We ran BEEF-vdW on CaSnSiO5 in C2/c and found that its lattice constant a is 6.806 Å, its lattice constant b is 9.004 Å, its lattice constant c is 7.265 Å and its cell angle β is 113.65 degrees. In experiments on it, a = 6.668 Å (X-ray diffraction, on the paper's own axes).
We ran CAM-B3LYP on antifluorite K2Se (at the r2SCAN+rVV10 geometry) and found that its theoretical band gap is 5.6 eV.
When O4 Os1 in C2/c is calculated with HSE06+D3, the formation energy is -0.7 eV per atom. In experiments on it, the formation enthalpy is -394.1 kJ/mol, or -0.8169 eV/atom (yellow, 298 K).
We ran optB86b-vdW on Al2 Be3 O18 Si6 in P6/mcc and found that its lattice constant a is 9.279 Å and its lattice constant c is 9.253 Å. When it is measured, a = 9.21, c = 9.17 Å (beryl, alkali-free natural beryl).
We ran RPBE on Co2 Mn1 Sn1 in Fm-3m and found that its magnetic moment is 1.3 μB per atom. Experimentally, it has a saturation moment per atom of 1.27 μB (saturation magnetisation).
We ran BEEF-vdW on B1 KCl and found that its elastic constant C33 is 38.9 GPa, its elastic constant C44 is 6.6 GPa and its elastic constant C66 is 6.6 GPa. Experiment gives it a C44 of 6.2 GPa (rock-salt, single crystal, 293 K).
When rock-salt BaS is calculated with PBE0, the volume is 33 Å³ per atom. Experimentally, BaS (Fm-3m) has a volume of 32.58 Å³/atom (diffraction).
When zinc-blende GaP in F-43m is calculated with HSE06+D3 (remark: of the electrons alone, at long wavelengths), the refractive index is 2.96 and the birefringence is 0.000. Measurements on it find a refractive index of 3.0137 (at 4000 nm, minimum deviation).